First-principles data

We ran DFT-PBEsol on SnInAu2Li4 (space group #160) and found that its density of electronic states g(E) within roughly 0.2 eV on either side of the Fermi level is 0.282 states/eV per atom.

When Rb2NiTe2 (space group Immm) is calculated with DFT-PBE, the m_e* is 0.55 m_0.

When Pt6FeMn (space group #123) (under biaxial strain of +2% in the (001) plane) is calculated with DFT-PBE, the lattice strain perpendicular to the (001) planes is -2.321 %.

We ran DFT-PBEsol on SiO2 (space group #182) (remark: without LO-TO splitting) and found that its highest optical phonon frequency at Γ is 1247 cm-1. Experiment gives SiO2 (rutile (stishovite), P42/mnm) a highest zone-centre phonon of 967 cm⁻¹ (Raman scattering).

When MgSrCl4 (space group #166) is calculated with LDA (VWN) (remark: doubtful), the reciprocal of the direction-averaged inverse hole effective mass is 1.480 m_0.

We ran DFT-PBEsol on Ni2FeMn (space group #47) (under biaxial strain of +2% in the (100) plane, other dimensions fixed) and found that its magnetic moment per atom is 1.90 Bohr magnetons per atom.

When Al5Cu3 (space group #25) (-2.25% [001] uniaxial strain) is calculated with PET-OMat-S (machine-learned potential), the E_strained − E_unstrained is 2.342 meV/atom and the uniaxial stress (tension positive) is -2.568 GPa.

When BaK2GeO4 (space group #82) (at p = 6 GPa) is calculated with WC, the V/N is 16.8 Å³/atom.

We ran DFT-PBE on delta-MoN (space group P63mc) (-0.5% biaxial strain in the (0001) plane) and found that its calculated VBM–CBM gap is 0.00 eV. Experiment gives unstrained MoN (P63mc) a band gap of 0 eV (a metal, no gap).

We ran DFT-PBEsol on GaAlIn2P2As2 (space group #42) and found that its ΔE_f is -0.30 eV per atom.

When In2ScY3N6 (space group #47) (under biaxial strain of +3% in the (001) plane, other dimensions fixed) is calculated with hybrid DFT (HSE06), the calculated VBM–CBM gap is 1.00 eV.

When a sheet of ZrTiSe4 (+0.8% biaxial strain in its plane) is calculated with PET-OMat-S (machine-learned potential), the E_strained − E_unstrained is 1.099 meV/atom and the average in-plane stress σ_2D (+ tensile, − compressive) is 0.556 N/m.

We ran DFT-PBE on Ni8FePt7 (space group #69) (keeping the Mn7FeNi8 lattice) and found that its density of electronic states g(E) within roughly 0.4 eV on either side of the Fermi level is 1.359 states/eV per atom, its spin polarization ratio near the Fermi energy is -19.76 % and its largest atomic spin magnetic moment is 2.919 μ_B.

We ran GFN1-xTB (tight binding) on GeSi5N8 (space group #6) (-3% [010] uniaxial strain) and found that its reciprocal of the direction-averaged inverse hole effective mass is 1.944 m_0, its E_strained − E_unstrained is 10.65 meV/atom and its uniaxial stress (tension positive) is -9.937 GPa.

We ran DFT (r2SCAN) on Li2CoOF3 (space group C2/m) and found that its largest atomic spin magnetic moment is 2.890 μ_B.

When GeC (space group R-3m) (on the lattice of SiC) is calculated with DFT-PBE, the calculated VBM–CBM gap is 0.16 eV.